Within rev-vdW-DF2, WReTe₄ (space group Cm) is found to have a DOS within ~0.2 eV of E_F of 0.371 states/eV per atom.
Within DFT-LDA, GdZnTl (space group P6₃/mmc) (remark: doubtful) is found to have a DOS within ~0.2 eV of E_F of 0.663 states/eV per atom and a near-E_F spin polarization of -36.76 %.
Within DFT (PBEsol), TaWMoP₃ (space group Amm2) is found to have a DOS within ~0.2 eV of E_F of 0.423 states/eV per atom.
rock-salt HfN (space group Fm-3m) was studied in r2SCAN meta-GGA, where its DOS within ~0.2 eV of E_F equals 0.300 states/eV per atom, its average v_F equals 11.06 10⁵ m/s, its Hill-averaged shear modulus G_H equals 163.3 GPa, its modulus of elasticity (Hill average) equals 410.9 GPa, its single-crystal elastic constant C11 equals 614.6 GPa and its single-crystal elastic constant C12 equals 118.2 GPa. In the lab, it shows a shear modulus of 174 GPa (rock salt), a Young's modulus of 464 GPa (NaCl type), a C11 of 679 GPa (rock salt) and a C12 of 119 GPa (295 K, neutron scattering).
TiCo (space group Pm-3m) was studied in TPSS (remark: not the ground state), where its DOS within ~0.2 eV of E_F equals 0.762 states/eV per atom, its average v_F equals 3.869 10⁵ m/s and its largest atomic spin magnetic moment equals 0.997 Bohr magnetons.
Cu (space group I4/mmm) was studied in DFT (PBEsol), where its DOS within ~0.2 eV of E_F equals 0.297 states/eV per atom, its average v_F equals 11.13 10⁵ m/s and its energy relative to bcc equals -0.35 meV atom⁻¹.
Li₂PtSb (space group F4̄3m) (on the lattice of Li2PtGa) was studied in DFT (PBE), where its DOS within ~0.2 eV of E_F equals 0.252 states/eV per atom and its average v_F equals 9.292 10⁵ m/s.
An isolated sheet of TiSnTaSe₆ (on the lattice of TiSnTaS6) was studied in optB88-vdW, where its DOS within ~0.2 eV of E_F equals 0.234 states/eV per atom.